{"compound": "beta-Ga2Se3", "space_group": "Cc", "system": "Ca substituting for Ga (site 2 of 2), 1 in 20", "observed": "undoped Ga2Se3 (β, Cc): band gap 1.96 eV (300 K, indirect, electroabsorption)", "method": "DD-RSH-CAM", "calculated maximum bandgap in the neighbourhood of the Fermi energy [eV]": 1.436, "calculated HOMO-LUMO gap [eV]": 1.436, "total magnetic moment per cell [μB]": 1, "maximum spin magnetic moment on a single atom [μB]": 0.306}
{"compound": "MgHgZn2S4", "space_group": "I-42m", "method": "vdW-DF3-opt2", "calculated maximum bandgap in the neighbourhood of the Fermi energy [eV]": 1.432, "calculated HOMO-LUMO gap [eV]": 1.432}
{"compound": "tetragonal Mg2CuGaS4", "space_group": "I-42m, tetragonal", "method": "GW (G₀W₀@r²SCAN)", "calculated maximum bandgap in the neighbourhood of the Fermi energy [eV]": 2.701, "calculated HOMO-LUMO gap [eV]": 2.701}
{"compound": "AgInTe2", "space_group": "I-42d", "system": "Ta substituting for Ag, 25% Ta", "observed": "undoped AgInTe2 (I-42d): band gap 0.96 eV", "method": "HSE06 hybrid DFT", "calculated maximum bandgap in the neighbourhood of the Fermi energy [eV]": 0.387, "calculated HOMO-LUMO gap [eV]": 0.000}
{"compound": "orthorhombic BaSiO3", "space_group": "P2_12_12_1, orthorhombic", "method": "GLLB-SC", "calculated maximum bandgap in the neighbourhood of the Fermi energy [eV]": 8.642, "calculated HOMO-LUMO gap [eV]": 8.642}
{"compound": "rhombohedral KYIn2Cl6", "space_group": "R3, rhombohedral", "system": "Tl incorporated on the In sublattice (site 2 of 2), 1 out of 6", "method": "r²SCAN+rVV10", "remark": "doubtful: it relaxed to a cell whose proportions differ from the given one's by over 8%", "calculated maximum bandgap in the neighbourhood of the Fermi energy [eV]": 3.702, "calculated HOMO-LUMO gap [eV]": 3.702}
{"compound": "monoclinic Zr6Si2O15F", "space_group": "Cm, monoclinic", "system": "far configuration", "method": "DFT (PBEsol)", "remark": "doubtful: the cells may differ in a second way, such as a distortion that only some of them made, so their differences needn't come from the stated change", "calculated maximum bandgap in the neighbourhood of the Fermi energy [eV]": 3.300, "calculated HOMO-LUMO gap [eV]": 0.091}
{"compound": "Mg3V2O8", "space_group": "Cmce", "system": "Pt substituting for V, 1 in 4", "observed": "undoped Mg3V2O8 (Cmce): optical gap 3.85 eV (fundamental absorption boundary, optical absorption)", "method": "DFT (PBEsol)", "remark": "doubtful: the cell isn't fully relaxed", "calculated maximum bandgap in the neighbourhood of the Fermi energy [eV]": 0.932, "calculated HOMO-LUMO gap [eV]": 0.699}
{"compound": "chalcopyrite ZnSnP2", "space_group": "I-42d, tetragonal", "system": "Bi incorporated on the P sublattice, doped with 6.25% bismuth", "observed": "undoped ZnSnP2 (I-42d): band gap 1.45 eV (298 K)", "method": "DFT (PBEsol)", "calculated maximum bandgap in the neighbourhood of the Fermi energy [eV]": 0.401, "calculated HOMO-LUMO gap [eV]": 0.401}
{"compound": "Y6UO12", "space_group": "R-3", "system": "neutral Li interstitial, 38-atom cell", "method": "r2SCAN meta-GGA", "calculated maximum bandgap in the neighbourhood of the Fermi energy [eV]": 1.861, "calculated HOMO-LUMO gap [eV]": 0.000}
{"compound": "rhombohedral Li3TaSSe3", "space_group": "R3m, rhombohedral", "system": "neutral F interstitial, 32 atoms/cell", "method": "DFT (PBEsol)", "remark": "doubtful: the moment doesn't fit the electron count, so bands are partly filled on this k-mesh", "calculated maximum bandgap in the neighbourhood of the Fermi energy [eV]": 2.367, "calculated HOMO-LUMO gap [eV]": 0.000}
{"compound": "triclinic Li4MoO5", "space_group": "P-1, triclinic", "method": "optB86b-vdW", "calculated maximum bandgap in the neighbourhood of the Fermi energy [eV]": 2.805, "calculated HOMO-LUMO gap [eV]": 2.805}
{"compound": "monoclinic Cs3RbAg2Bi2", "space_group": "Pm, monoclinic", "system": "neutral Ag vacancy defect, 32 atoms/cell", "method": "HSE06 hybrid DFT", "calculated maximum bandgap in the neighbourhood of the Fermi energy [eV]": 0.752, "calculated HOMO-LUMO gap [eV]": 0.000}
{"compound": "tetragonal K2TlFeO4", "space_group": "I-4, tetragonal", "method": "HSE06 hybrid DFT", "remark": "not the ground state", "calculated maximum bandgap in the neighbourhood of the Fermi energy [eV]": 2.026, "calculated HOMO-LUMO gap [eV]": 2.026, "maximum spin magnetic moment on a single atom [μB]": 4.078}
{"compound": "rhombohedral CsNaTlBi", "space_group": "R3m, rhombohedral", "system": "Se incorporated on the Bi sublattice, 1 out of 8", "method": "HSE06 hybrid DFT", "calculated maximum bandgap in the neighbourhood of the Fermi energy [eV]": 0.330, "calculated HOMO-LUMO gap [eV]": 0.330, "total magnetic moment per cell [μB]": 1, "maximum spin magnetic moment on a single atom [μB]": 0.116}
{"compound": "orthorhombic CdHgZn2Te4", "space_group": "Pmm2, orthorhombic", "system": "Mg incorporated on the Zn sublattice, 1 out of 8", "method": "HSE06 hybrid DFT", "calculated maximum bandgap in the neighbourhood of the Fermi energy [eV]": 1.356, "calculated HOMO-LUMO gap [eV]": 1.356}
{"compound": "triclinic ScSb5Se3Te6", "space_group": "P1, triclinic", "method": "HSE06+D3(BJ)", "calculated maximum bandgap in the neighbourhood of the Fermi energy [eV]": 0.884, "calculated HOMO-LUMO gap [eV]": 0.884}
{"compound": "In6Ga2PtO8", "space_group": "Fm-3m", "system": "Cd substituting for In, 1 in 12", "method": "MS0", "remark": "doubtful: the moment doesn't fit the electron count, so bands are partly filled on this k-mesh", "calculated maximum bandgap in the neighbourhood of the Fermi energy [eV]": 0.279, "calculated HOMO-LUMO gap [eV]": 0.000}
{"compound": "C", "space_group": "Fd-3m", "system": "P substituting for C, 1 in 32", "observed": "undoped C (diamond II, Fd-3m): band gap 5.47 eV", "method": "DFT (PBEsol)", "calculated maximum bandgap in the neighbourhood of the Fermi energy [eV]": 3.538, "calculated HOMO-LUMO gap [eV]": 0.000}
{"compound": "monoclinic ZrSSe", "space_group": "Pm, monoclinic", "observed": "ZrSSe (P-3m1): band gap 1.46 eV (single crystal, n-type, approximate)", "method": "HSE06+D3(BJ)", "calculated maximum bandgap in the neighbourhood of the Fermi energy [eV]": 0.873, "calculated HOMO-LUMO gap [eV]": 0.873}
{"compound": "SrGa4O7", "space_group": "C2/c", "system": "Zn substituting for Ga (site 1 of 2), 1 in 8", "method": "HSE06 hybrid DFT", "calculated maximum bandgap in the neighbourhood of the Fermi energy [eV]": 2.699, "calculated HOMO-LUMO gap [eV]": 0.690, "total magnetic moment per cell [μB]": 1, "maximum spin magnetic moment on a single atom [μB]": 0.650}
{"compound": "rhombohedral NaLa2FeO6", "space_group": "R-3, rhombohedral", "method": "r²SCANh", "calculated maximum bandgap in the neighbourhood of the Fermi energy [eV]": 2.460, "calculated HOMO-LUMO gap [eV]": 2.460, "maximum spin magnetic moment on a single atom [μB]": 2.663}
{"compound": "tetragonal Cs3RbBr4", "space_group": "I4/mmm, tetragonal", "system": "Na incorporated on the Rb sublattice, 1 out of 5", "method": "PBE0", "calculated maximum bandgap in the neighbourhood of the Fermi energy [eV]": 6.000, "calculated HOMO-LUMO gap [eV]": 6.000}
{"compound": "trigonal InSiTe3", "space_group": "P-31m, trigonal", "system": "Sr incorporated on the In sublattice, doped with 12.5% strontium", "method": "HSE06+D3(BJ)", "calculated maximum bandgap in the neighbourhood of the Fermi energy [eV]": 0.851, "calculated HOMO-LUMO gap [eV]": 0.000}